DFT results

TaW (Fd-3m) / optPBE-vdW / near-Fermi-level density of states (DOS, window half-width ≈ 0.2 eV) 0.744 states/eV per atom / average band velocity magnitude at EF 6.512 10⁵ m/s
manganese(II) hexafluorotitanate (MnTiF6) (Fm-3m), -2% uniaxial strain along [111] / MACE-MPA-0 (machine-learned potential) / lowest zone-centre optic mode frequency (negative when imaginary) -26.29 cm^-1
LaMoN3 (Pmc2_1) / HSE06 / calculated minimum direct band gap 2.591 eV
KAgZrF6 (P312) / SCAN+rVV10 / calculated minimum direct band gap 3.630 eV
BaSrScSbO6 (F-43m) / HSE06 / calculated band gap Eg 5.58 eV
Ca2Cu3Sb (R-3m) / HSE06 (remark: doubtful: it includes the strain energy of another functional's geometry) / formation energy -0.25 eV/atom
Ag2GaBTe4 (I-4) / PET-OMAD-S+D3(BJ) (machine-learned potential) / c44 20.77 GPa / maximum zone-centre vibrational frequency of the computational cell 508.8 cm^-1 / Poisson's ratio (Voigt–Reuss–Hill average) 0.363 / longitudinal sound velocity vl (polycrystalline) 3.624 km s⁻¹ / transverse sound velocity vt of the polycrystalline aggregate 1.681 km s⁻¹ / elastic-constant Debye temperature TD 190.6 K
HfNb3C2N2 (Pmmm) / optB86b-vdW / near-Fermi-level density of states (DOS, window half-width ≈ 0.2 eV) 0.397 states/eV per atom
Al2B4N5Sb (R3) / PBEsol / c13 74.13 GPa / c33 239.7 GPa / c44 55.60 GPa / Poisson's ratio (Voigt–Reuss–Hill average) 0.270 / longitudinal sound velocity vl (polycrystalline) 8.532 km s⁻¹ / transverse sound velocity vt of the polycrystalline aggregate 4.786 km s⁻¹
SrCaNCl (R3m) / HSE06+BSE / binding energy of the first direct exciton 0.527 eV / lowest bright exciton energy 2.629 eV
VWGe2Si2 (P4mm) / HSE03+SOC / calculated band gap Eg 0.00 eV
Ta3TiMo2 (P4/mmm) / MACE-MPA-0 (machine-learned potential) (remark: without LO-TO splitting) / highest phonon wavenumber at q = 0 (without LO–TO splitting) 222 cm^-1
Hf2CoCuGe2 (P3m1) / PBEsol / average volume per atom 15.4 A^3/atom
BaCdPt2Al (I-4m2), on the lattice of BaCdPt2In / HSE06 (remark: without LO-TO splitting) / highest phonon wavenumber at q = 0 (without LO–TO splitting) 188 cm^-1
KTl3Br4 (Pm-3m) / PBEsol / B0 20 GPa
La3In2Ga (P-3m1) / PBEsol (remark: without LO-TO splitting) / highest phonon wavenumber at q = 0 (without LO–TO splitting) 145 cm^-1
Na2YBiO4 (P2/m), at 7.5 GPa / r2SCAN / average volume per atom 13.3 A^3/atom
GaAlBSbP2 (C2) / LDA / formation energy -0.08 eV/atom
beryllia (BeO) (I4/m), +1.5% biaxial strain in the (001) plane / r2SCAN / average volume per atom 8.2 A^3/atom [measured: unstrained BeO (P63mc): volume 6.90 Å³/atom (diffraction)]
CdGaBiTe2Se2 (C2) / MVS / near-Fermi-level density of states (DOS, window half-width ≈ 0.4 eV) 0.189 states/eV per atom
Hf2ZrCN2 (P3m1) / PBEsol / c33 460.8 GPa / c44 203.5 GPa / Poisson's ratio (Voigt–Reuss–Hill average) 0.219 / longitudinal sound velocity vl (polycrystalline) 6.653 km s⁻¹ / transverse sound velocity vt of the polycrystalline aggregate 3.989 km s⁻¹ / elastic-constant Debye temperature TD 576.1 K
BaCdO2 (R-3m) / rMGGAC / directionally averaged hole effective mass (harmonic mean) 0.961 m_e
Ba2Bi3 (Immm), +2% biaxial strain in the (001) plane, other dimensions held / MACE-MPA-0 (machine-learned potential) / elastic strain energy 8.274 meV atom⁻¹ / ⟨σ∥⟩ (tension positive) 1.596 GPa
SiO2 (P21), at 4 GPa / PET-OMat-S (machine-learned potential) / average volume per atom 13.5 A^3/atom [measured: SiO2 (P3221) at ambient pressure: volume 12.55 Å³/atom (diffraction)]
Zn6TiO8 (Fm-3m), +0.75% uniaxial strain along [111] / r2SCAN / lowest zone-centre optic mode frequency (negative when imaginary) 60.09 cm^-1 / relative permittivity εr (electronic contribution, averaged over directions) 4.712 / directionally averaged long-wavelength refractive index 2.171 / Δn (ne − no) 0.008
MgZnZr6O2 (Fm-3m) / PBEsol (remark: doubtful: the cell and its end members may not have kept one structure) / ΔE_mix vs. Pm-3m MgZr3O and Pm-3m ZnZr3O 7.316 meV atom⁻¹
GaAlNAs (P3m1) / r2SCAN / average volume per atom 16.2 A^3/atom
wurtzite aluminum arsenide (P6_3mc) / r2SCAN / average volume per atom 22.9 A^3/atom [measured: AlAs (F-43m): volume 22.67 Å³/atom (diffraction)]
BaPdCdGa (R3m) / PBEsol / near-Fermi-level density of states (DOS, window half-width ≈ 0.2 eV) 0.605 states/eV per atom / average band velocity magnitude at EF 4.792 10⁵ m/s
AuInGe2O6 (R3) / PBEsol / formation energy -1.13 eV/atom
LaSi2NbO8 (I-4m2) / LDA / average volume per atom 11.6 A^3/atom
Ca5Se4Te (I4/m), -1% biaxial strain in the (001) plane / r2SCAN+D3(BJ)-ATM (remark: without LO-TO splitting) / highest phonon wavenumber at q = 0 (without LO–TO splitting) 236 cm^-1